Computed values

- trigonal Ge₅Si₇ (space group P3m1, trigonal): GFN1-xTB (tight binding) atomic volume 22.9 Å3/atom
- hexagonal B₂NSb (space group P6̄m2, hexagonal): rev-vdW-DF2 atomic volume 15.4 Å3/atom
- monoclinic Mo₄SSe₇ (space group Cm, monoclinic), uniaxial strain ∥ [010]: +1.6%: PET-OMat-S+D3(BJ) (machine-learned potential) atomic volume 19.6 Å3/atom
- Ge2ZrTiO8 (space group P-42m): DFT (PBE) atomic volume 10.6 Å3/atom
- KAuS (space group Cmcm), -2.4% uniaxial strain along [001]: SevenNet-0 (machine-learned potential) (remark: doubtful: it relaxed to a cell whose proportions differ from the given one's by over 8%) atomic volume 29.9 Å3/atom; vs measured: unstrained KAuS (Cmcm): volume = 26.89 Å³/atom (diffraction)
- L10 GaTi: DFT-LDA atomic volume 14.7 Å3/atom
- orthorhombic Mo₃WTe₈ (space group Pmm2, orthorhombic), -0.8% biaxial strain parallel to (010): rev-vdW-DF2 atomic volume 25.1 Å3/atom
- rhombohedral Cd₂SeTe (space group R3̄m, rhombohedral), uniaxial strain ∥ [0001]: +2.4%: revPBE+D3(BJ) atomic volume 24.7 Å3/atom
- rhombohedral AlGa₄As₂Sb₃ (space group R3m, rhombohedral): DFT (PBE) atomic volume 27.6 Å3/atom
- tetragonal Co₆NbTa (space group P4/mmm, tetragonal), -1.6% biaxial strain parallel to (001): MACE-MPA-0 (machine-learned potential) atomic volume 12.0 Å3/atom
- orthorhombic SnCaO₃ (space group Amm2, orthorhombic): MACE-MPA-0+D3(BJ) (machine-learned potential) atomic volume 13.5 Å3/atom; vs measured: SnCaO3 (Pm-3m): volume = 10.97 Å³/atom (diffraction)
- trigonal Ge₃N₄ (space group P31c, trigonal): SevenNet-0 (machine-learned potential) atomic volume 12.8 Å3/atom
- monoclinic BiTe₂ (space group C2/m, monoclinic): PBE+D3(BJ) atomic volume 32.8 Å3/atom
- orthorhombic BaF₂: MACE-MPA-0 (machine-learned potential) atomic volume 18.8 Å3/atom; vs measured: BaF2 (Fm-3m): volume = 19.86 Å³/atom (diffraction)
- cubic CuAl (space group Pm3̄m, cubic), pressure: 2 GPa: AM05 atomic volume 12.7 Å3/atom; vs measured: CuAl (C2/m) at ambient pressure: volume = 14.03 Å³/atom (diffraction)
- CoWP (space group Pnma), +3% biaxial strain in the (001) plane: CHGNet 0.3.0 (machine-learned potential) (remark: doubtful: it relaxed to a cell whose proportions differ from the given one's by over 8%) atomic volume 12.5 Å3/atom
- trigonal Se (space group P3₁21, trigonal), -3% biaxial strain parallel to (0001): PBEsol+D3(BJ) atomic volume 21.3 Å3/atom; vs measured: unstrained Se (P3121): volume = 27.26 Å³/atom (diffraction)
- monoclinic PbSnCs₂Cl₃Br₃ (space group Pm, monoclinic): PBE+D3(BJ) atomic volume 36.6 Å3/atom
- tetragonal Cu₂TiHfGe₂ (space group I4mm, tetragonal): DFT (PBEsol) atomic volume 15.0 Å3/atom
- orthorhombic NbVS₄ (space group Cmmm, orthorhombic), +3% biaxial strain parallel to (001): DFT (PBE) atomic volume 20.1 Å3/atom
- monoclinic RuO₄ (space group C2/c, monoclinic): r2SCAN+rVV10 atomic volume 14.2 Å3/atom
- AlP3N4 (space group Pmm2): DFT-LDA atomic volume 11.1 Å3/atom
- Cu2TlTe2 (space group I4/mmm), +0.5% biaxial strain in the (001) plane: DFT (PBE) atomic volume 25.6 Å3/atom
- 6H-SiC (space group P6₃mc, hexagonal), +2.4% biaxial strain parallel to (112̄0): Tersoff (force field) atomic volume 10.8 Å3/atom; vs measured: unstrained SiC (6-layer polytype, P63mc): volume = 10.36 Å³/atom (diffraction)
- SiO2 (space group I41/amd): MACE-MPA-0 (machine-learned potential) atomic volume 8.9 Å3/atom; vs measured: SiO2 (P3121): volume = 12.58 Å³/atom (diffraction)
- rhombohedral Ru₄Ge₃Si (space group R3, rhombohedral), -2% biaxial strain parallel to (112̄0): DFT (PBE) atomic volume 13.9 Å3/atom
- full-Heusler NbFe2Al (space group Fm-3m), +1.5% biaxial strain in the (001) plane: PET-OMat-S (machine-learned potential) atomic volume 13.2 Å3/atom
- trigonal Al₂BN₃ (space group P3m1, trigonal): PET-OMat-S (machine-learned potential) atomic volume 9.1 Å3/atom
- GeSi11 (space group P-4m2), +2.4% biaxial strain in the (001) plane: r2SCAN meta-GGA atomic volume 20.9 Å3/atom
- orthorhombic CaTeO₄ (space group Cmcm, orthorhombic): DFT (PBEsol) atomic volume 15.2 Å3/atom; vs measured: CaTeO4 (Pna21): volume = 16.87 Å³/atom (293 K, diffraction)
- monoclinic Pt₄TiZr₃Si₄ (space group Pm, monoclinic), +2% biaxial strain parallel to (001): PET-MAD-S 1.6 (machine-learned potential) atomic volume 16.4 Å3/atom
- monoclinic Ti₃NbO₈ (space group P2/m, monoclinic), +1% biaxial strain parallel to (010): DFT (PBE) atomic volume 11.2 Å3/atom